Computed values

formula, symmetry, system, method, remark, computed smallest direct gap [eV], experiment
KCdSbCl6, P312, -, r²SCAN, -, 3.765, -
In2GaP2Sb, Cm, "(010) surface plane, 8.4 Å film", LDA, -, 1.085, -
Na5InO4, Pmmn, -, HISS, -, 4.132, -
chalcopyrite GaAlAs2, -, "(110) surface plane, 14.0 Å film", mBEEF, -, 1.739, -
Na2InGaSe4, I-4, "(100) surface plane, 16.8 Å film", HSE, -, 2.319, -
PbO, P212121, "(010) surface plane, 8.2 Å film", HSE, -, 3.060, "bulk PbO (P4/nmm): smallest direct gap = 2.84 eV (300 K, optical absorption)"
SrCuP, P-6m2, "(11-20) surface plane, 6.1 Å film", HSE, -, 0.887, -
Ba2Ag2S2Se, C2/m, "(001) surface, 17.8 Å film", HSE, -, 2.074, -
Y2ScGaN4, C2/m, -, HSE, -, 2.414, -
Cd4HgSeTe4, Cm, "(010) surface plane, 4.5 Å film", HSE, -, 2.527, -
Sn4TeS7, P3m1, "2D sheet, 1 layer", rVV10, -, 0.700, -
TiO2, Pnma, "(001) surface, 4.5 Å film", HSEsol, -, 3.637, "bulk TiO2 (anatase, I41/amd): smallest direct gap = 3.5 eV"
PdGeS3, Cmc21, "sheet, 3 layers", HSE, doubtful: the cell may not be fully relaxed, 2.155, -
BaInTaO5, -, "film, in (110) orientation,, about 11 Å thick (on the ordered crystal's own axes), with Ca for the outermost Ba", HSE, -, 4.312, -
TaIrGe, F-43m, -, HSE, -, 2.499, -
ZrPd2O6, P-31m, "(11-20) surface plane, 10.2 Å film", HISS, -, 2.604, -
Sr2GeO4, Fddd, "(010) surface plane, 5.2 Å film", HISS, -, 5.087, -
GaAlPAs, P3m1, -, evGW0@r²SCAN, -, 2.219, -
SrSiO3, Pna21, "(010) surface plane, 16.9 Å film", r²SCAN+D3(BJ)-ATM, -, 4.535, -
Sr2Sn, Pnma, "(001) surface plane, 10.0 Å film", GGA-PBEsol, -, 0.247, -
AuHS, Aem2, -, r²SCAN, -, 2.576, -
clinopyroxene CaZnGe2O6, C2/c, -, HISS, -, 5.714, -
InGa3Se3S, Pm, "2D sheet, 1 layer", HSE06+D3, -, 2.853, -
La3AuS6, P-1, "(110) surface plane, 10.7 Å film", HSE, -, 1.589, -